| compound | symmetry | measured | theory | remark | energy of formation [eV/atom] |
|---|---|---|---|---|---|
| rock-salt LaS | Fm-3m | formation enthalpy = -2.36 eV/atom (298 K, thermochemical tables) | SCAN | - | -2.46 |
| intermetallic Fe₂Co₃Au₃ | P4̄m2 | - | RPBE | doubtful: it includes the strain energy of another functional's geometry | 0.15 |
| AlTiO₃ (aluminum titanium oxide) | P3m1 | - | DFT (PBE) | doubtful: it includes the strain energy of another functional's geometry | -2.75 |
| ordered In₀.₂₅Ga₀.₅Al₀.₂₅Sb | Cm | - | DFT-LDA | - | -0.11 |
| PbZr₃C₂Ge₂ | Cmm2 | - | DFT (PBEsol) | doubtful: it includes the strain energy of another functional's geometry | 0.18 |
| ZrNb3WC5 | R3m | - | r2SCAN meta-GGA | doubtful: it includes the strain energy of another functional's geometry | -0.60 |
| InBAs2 | R3m | - | r2SCAN meta-GGA | - | 0.16 |
| ordered CdS₀.₅Se₀.₅ | P4̄m2 | - | PET-OMAD-S (machine-learned potential) | - | -0.59 |